When monoclinic ReMoO5 [Cc] (at p = 8 GPa) is calculated with PBE, the volume is 11.2 Å³/atom.

When orthorhombic HfTiMo2N4 [Pmm2] is calculated with PBEsol, the density of states within about 0.2 eV of the Fermi level is 0.285 states/eV per atom.

When Gd2MnAlO6 [R-3] (at 8 GPa) is calculated with PBE, the largest spin moment on one atom is 6.790 μB.

We ran PBE+D3 on NaInCl4 [C2/m] and found that its calculated band gap is 3.03 eV.

When orthorhombic HfZr2TiN4 [Imma] (ordering with Imma symmetry, 62% of pairs unlike) is calculated with LDA (remark: doubtful: it includes the strain energy of another functional's geometry), the formation energy is -2.13 eV/atom.

We ran WC on tetragonal ordered AlAs0.5Sb0.5 [P-4m2] (chemically ordered, P-4m2) and found that its calculated band gap is 0.64 eV.

When trigonal In3Al3N5P [P3m1] (under biaxial strain of +2.4% in the (0001) plane, other dimensions fixed) is calculated with PBEsol (remark: doubtful), the energy relative to the unstrained cell is 11.94 meV/atom.

When GeSnO3 [Pm-3m] (on the lattice of GeTiO3) is calculated with PBE, the Poisson's ratio (Hill average) is 0.319, the longitudinal speed of sound in a polycrystal is 7.543 km/s, the transverse speed of sound in a polycrystal is 3.891 km/s and the elastic Debye temperature is 570.5 K.

We ran PBE on orthorhombic CaMgTi2O6 [Imm2] and found that its volume is 11.0 Å³/atom.

We ran PBE+D3(BJ) on hexagonal CaAuAs [P63/mmc] (+1% isotropic strain within the (10-10) plane) and found that its calculated band gap is 0.00 eV.

We ran LDA on hexagonal Cr4GaTlC2 [P-6m2] and found that its density of states within about 0.2 eV of the Fermi level is 0.977 states/eV per atom.

We ran optB88-vdW on trigonal WSSe [P-3m1] (-2.4% isotropic strain within the (0001) plane) and found that its calculated smallest direct gap is 1.887 eV. Measurements on WSSe (alloy, P63/mmc) find an optical gap of 1.77 eV (1 layer, micro-photoluminescence peak).

When rhombohedral CdSnTe3 [R3m] (+1.5% [1-100] uniaxial strain) is calculated with PET-OMat-S (machine-learned potential), the energy relative to the unstrained cell is 0.785 meV/atom and the uniaxial stress, positive in tension is 0.534 GPa.

We ran PBE on CaTiO2S [P3m1] and found that its lowest optical phonon at the zone centre (negative if imaginary) is 162.9 cm⁻¹.

We ran LDA on trigonal CoNiCu [P3m1] and found that its net magnetic moment is 0.67 μB/atom.

We ran PBE+D3(BJ) on PdS2 [Pbca] (-1.6% biaxial strain in the (001) plane) and found that its lattice constant a is 5.422 Å, its lattice constant b is 5.487 Å, its lattice constant c is 7.360 Å, its density is 5.174 g/cm³, its mean distance to the nearest neighbour is 2.158 Å and its shortest distance from Pd to its first shell of neighbours is 2.313 Å. Experiment gives PdS2 (Pbca) a = 5.46, b = 5.541, c = 7.531 Å (diffraction, on the paper's own axes). Experiment gives unstrained PdS2 (orthorhombic, Pbca) a density of 4.71 g/cm³.

When tetragonal LaLuAl2O6 [I-42m] (+2% isotropic strain within the (001) plane) is calculated with PBEsol, the energy relative to the unstrained cell is 7.872 meV/atom and the mean in-plane stress, positive in tension is 6.190 GPa.

We ran r2SCAN on orthorhombic LaPb2NbO6 [Pmm2] and found that its mean electron effective mass is 0.41 m_e.

When cubic ordered Al0.75In0.25N [Pm-3m] (at p = 6 GPa) is calculated with PBE, the mean electronic relative permittivity is 5.828.

When EuCoSn3 [Cmmm] is calculated with PBE+U, the lattice constant a is 4.602 Å, the lattice constant b is 23.92 Å and the lattice constant c is 4.602 Å.

We ran rVV10 on orthorhombic boron nitride [Fmm2] (+1.2% [100] uniaxial strain) and found that its calculated band gap is 3.41 eV. Measurements on unstrained BN (hexagonal, P63/mmc) find a band gap of 6.4 eV (approximate).

We ran r2SCAN+D4 on rock-salt silver chloride and found that its volume is 21.0 Å³/atom. As measured, it has a volume of 21.33 Å³/atom (diffraction).

When PbZnSSe [R3m] is calculated with PET-MAD-S 1.6 (machine-learned potential) (remark: doubtful: the cell is unstable against strain in DFT), the elastic constant C11 is 64.12 GPa, the elastic constant C12 is 31.21 GPa, the elastic constant C13 is 25.54 GPa, the elastic constant C33 is 66.74 GPa and the elastic constant C44 is -11.49 GPa.

When trigonal Ga2AlAs3 [P3m1] (-0.75% isotropic strain within the (0001) plane) is calculated with PBEsol, the lattice constant a is 3.979 Å, the lattice constant c is 19.69 Å, the density is 4.811 g/cm³, the mean distance to the nearest neighbour is 2.443 Å, the shortest distance from Al to its first shell of neighbours is 2.442 Å and the longest distance from Al to its first shell of neighbours is 2.458 Å.